Simulation summary

Calculations on ZrS3 (P21/m) (+1% biaxial strain in the (001) plane) with MACE-MPA-0+D3(BJ) (machine-learned potential) (remark: without LO-TO splitting) yield a highest zone-center phonon of 491 cm⁻¹. Experimentally, unstrained ZrS3 (P21/m) has a highest zone-centre phonon of 530 cm⁻¹ (298 K, Ag mode, Raman). Calculations on ThDy (Pm-3m, #221) with DFT (r2SCAN) (remark: not the ground state) yield a density of states within about 0.2 eV of the Fermi level of 3.882 states/eV per atom, a mean Fermi velocity of 1.573 10⁵ m/s, a spin polarisation near the Fermi level of -66.92 % and a largest spin moment on one atom of 4.573 μB. With DFT (PBEsol), we obtain for Y<sub>3</sub>Si<sub>6</sub>N<sub>11</sub> (P4bm, #100) (+3% biaxial strain parallel to (001), zero out-of-plane strain) a hole mass (harmonic mean over directions) of 1.915 m_e, an energy relative to the unstrained cell of 24.45 meV/atom and a mean in-plane stress, positive in tension of 10.67 GPa. Calculations on ZrTi<sub>2</sub> (I4/mmm, #139) with DFT (PBEsol) yield a density of states within about 0.2 eV of the Fermi level of 1.621 states/eV per atom. Calculations on tetragonal strontium titanate (I4/mcm, #140) with DFT (PBEsol) yield an electron effective mass of 0.58 electron masses. In experiments on it, the electron mass is 1.5 m_e (single crystal, quantum oscillations). With DFT (LDA), we obtain for GeSn<sub>2</sub>C<sub>3</sub> (P3m1, #156) (pressure: 6 GPa) a volume of 13.5 Å³ per atom. With MEAM (force field), we obtain for L10 FePt (P4/mmm) (at 20 GPa) a volume of 12.4 Å³ per atom. Measurements on FePt (P4/mmm) at ambient pressure find a volume of 13.70 Å³/atom (diffraction). Calculations on titanium dioxide (P4<sub>2</sub>/nmc, #137) (pressure: 8 GPa) with DFT (PBEsol) yield a lattice constant a of 3.337 Å, a lattice constant c of 4.980 Å, a density of 4.782 g/cm³, a mean distance to the nearest neighbour of 1.887 Å, a shortest distance from Ti to its first shell of neighbours of 1.887 Å and a longest distance from Ti to its first shell of neighbours of 1.887 Å. Experimentally, TiO2 (rutile, P42/mnm) at ambient pressure has a density of 4.2 g/cm³ (293 K).